Computed values

Compound	Symmetry	System	measured	Method	Result
Bi3SbSeTe5	Pm	-2.4% uniaxial strain along [100]	-	PBE+D3(BJ)	longest distance from Te to its first shell of neighbours 3.296 Å; mean transverse strain 0.812 %
Sr2Ga3Al5	P2	at 2 GPa	-	PBE+D3(BJ)	calculated band gap 0.00 eV
GeF2	P2_12_12_1	-	volume 16.73 Å³/atom (diffraction)	LDA	volume 14.1 Å³/atom
MgPbZnS3	P3m1	-	-	GGA-PBEsol	electron effective mass 0.28 m_e
In2GaAlO6	R3	+4.5% biaxial strain in the (10-10) plane	-	GGA-PBEsol	energy relative to the unstrained cell 38.46 meV/atom; mean in-plane stress, positive in tension 11.86 GPa
W2Se3Te	P3m1	-	-	HSE	calculated band gap 1.31 eV
SnGe3Si2N8	Pm	-	-	mBJ	electron effective mass 0.37 m_e
wurtzite-derived ZnSiN2	-	-3% uniaxial strain along [001], other dimensions held	-	GGA-PBEsol	hole mass (harmonic mean over directions) 1.064 m_e; energy relative to the unstrained cell 13.61 meV/atom; uniaxial stress, positive in tension -13.59 GPa
Ti2SnGeO8	Cmm2	on the lattice of Si2SnGeO8	-	TPSS	calculated smallest direct gap 2.066 eV
ErTaO4	I-4m2	-	-	MACE-MPA-0 (machine-learned potential)	formation energy -3.42 eV/atom
InSc3N4	P-6m2	-	-	GGA-PBE	hole mass (harmonic mean over directions) 0.289 m_e
wurtzite GaP	P63mc	-1.5% biaxial strain in the (0001) plane	-	GGA-PBE	strain normal to the (0001) plane 0.541 %